hcp Al
functional: GGA-PBE
volume: 16.6 Å³ per atom
measured: Al (Fm-3m): volume 16.60 Å³/atom (diffraction)